Computed values

According to SCAN, AgScS2 (space group P3m1) (remark: doubtful: it includes the strain energy of another functional's geometry) has an E_f of -1.4 eV per atom.

At the optB88-vdW level, Sn₅GeSi₃C (space group Cm, monoclinic) shows a volume of 26 Å³/atom.

At the r²SCAN0 level, GaAs (gallium arsenide) (space group P4₂/mnm, tetragonal) (biaxial ε∥ = +1.2%, (001) plane) shows a calculated Eg (direct) of 2.141 eV. In experiments on unstrained GaAs (zincblende, F-43m), the band gap is 1.42 eV (300 K, spectroscopic ellipsometry).

According to GLLB-SC, Mg₃SeTe₂ (space group I4̄m2, tetragonal) has a hole conductivity effective mass (directional harmonic mean) of 0.565 m_0.

According to GAM, AlNaCs₂F₆ (space group Fm3̄m, cubic) has a lowest Γ-point phonon frequency excluding acoustic modes (imaginary reported as negative) of 83.50 cm⁻¹, a one-third of the trace of the high-frequency dielectric tensor of 2.184, a n∞ (orientational average) of 1.478 and a double refraction (ne − no) of 0.000.

At the RPA@r²SCAN level, BS (boron monosulfide) (space group R3m, rhombohedral) shows an E_f of -0.6 eV per atom.

According to HISS, AuKSe₂ (space group P4/mbm, tetragonal) (biaxial ε∥ = -2%, (100) plane) has a lowest Γ-point phonon frequency excluding acoustic modes (imaginary reported as negative) of 17.88 cm⁻¹.

At the optB88-vdW level, BaSrIr2Ge6 (space group Amm2) shows a density of states N(E) averaged over approximately EF ± 0.2 eV of 0.372 states/eV per atom.

At the PET-OMat-S (machine-learned potential) level, ScCsSeTe (space group R3m, rhombohedral) shows an E_f of -1.4 eV per atom.

According to revM06, CuInTe₂ (copper indium telluride) (space group I4̄2d, tetragonal) (biaxial ε∥ = -1%, (110) plane) has a calculated Eg (direct) of 2.513 eV. As measured, unstrained CuInTe2 (chalcopyrite, I-42d) has a band gap of 1.01 eV.

At the HSE03 level, Hf₃Se₂Te₄ (space group P3̄m1, trigonal) shows a density of states N(E) averaged over approximately EF ± 0.2 eV of 0.183 states/eV per atom.

At the AM05 level, zinc-blende aluminum nitride shows a volume of 10 Å³/atom. As measured, AlN (P63mc) has a volume of 10.43 Å³/atom (diffraction).

According to rVV10, Ni5SbTe2 (space group I4/mmm) has a lattice parameter a of 3.852 angstrom, a lattice parameter c of 19.20 angstrom, a theoretical density of 7.817 g/cc and a mean nearest-neighbour distance of 2.557 angstrom.

At the PET-OMat-S (machine-learned potential) level, Al₆Pt₃Nb₂Ta (space group Cmmm, orthorhombic) shows a Hill-averaged shear modulus GH of 57.55 GPa, a Young's modulus E in the Hill approximation of 154.1 GPa, a maximum phonon frequency at Γ (simulation cell) of 322.6 cm⁻¹, a polycrystalline Poisson's ratio ν (Hill average) of 0.339, a longitudinal acoustic velocity (polycrystalline average) of 4.912 km s⁻¹ and a polycrystalline shear wave velocity of 2.426 km s⁻¹.

According to PBEsol, MoWHfTa (space group F4̄3m, cubic) has an elastic stiffness coefficient c44 of 60.57 GPa, a Drude plasma energy ħω_p averaged over directions of 8.264 eV, an orientation-averaged ρλ product of 4.944 10⁻¹⁶ Ω m², a polycrystalline Poisson's ratio ν (Hill average) of 0.364, a longitudinal acoustic velocity (polycrystalline average) of 4.397 km s⁻¹ and a polycrystalline shear wave velocity of 2.034 km s⁻¹.

At the PBEsol level, Bi₃Cd₄Na₂K₂As (space group I4mm, tetragonal) shows a volume of 29 Å³/atom.

At the r2SCAN level, Ti₄N₃ (space group Cmmm, orthorhombic) (remark: without LO-TO splitting) shows a highest Γ-point phonon frequency of 630 cm⁻¹.

According to r²SCAN+D3(BJ)-ATM, BiYNa₂O₄ (space group P2/m, monoclinic) has a lowest Γ-point phonon frequency excluding acoustic modes (imaginary reported as negative) of 44.01 cm⁻¹, a one-third of the trace of the high-frequency dielectric tensor of 4.191 and a n∞ (orientational average) of 2.047.

At the vdW-DF3-opt1 level, YRu2Ga2B (space group P4/mmm) shows an E_f of -0.6 eV per atom.

At the PBEsol level, CaSiAs₂ (space group I4̄2d, tetragonal) shows a volume of 23 Å³/atom.

At the HSE06 level, Ba₄O₃ (space group P4̄3m, cubic) (biaxial ε∥ = +2.4%, (111) plane) shows a calculated Eg (direct) of 0.682 eV, a strain energy of 6.159 meV/atom and an average in-plane normal stress (+ tensile, − compressive) of 1.265 GPa.

At the HSE06 level, Lu₂O₃ (lutetium oxide) (space group Pnma, orthorhombic) shows a calculated Eg (direct) of 4.418 eV. As measured, Lu2O3 (Ia-3) has a band gap of 5.5 eV.

At the DD-RSH-CAM level, TiZrHfS₆ (space group Cm, monoclinic) (ε_[010] = -2.4%, uniaxial) shows a calculated band gap of 1.3 eV.

At the HSE06+D3(BJ) level, ZrS₃ (zirconium trisulfide) (space group P2₁/m, monoclinic) (+3% [010] uniaxial strain, lateral dimensions fixed) shows a calculated Eg (direct) of 2.175 eV, a strain energy of 8.851 meV/atom and a uniaxial tensile stress (negative in compression) of 4.603 GPa. In experiments on unstrained ZrS3 (ZrSe3 type, P21/m), the smallest direct gap is 2.57 eV (single crystal, E perpendicular to b, optical absorption).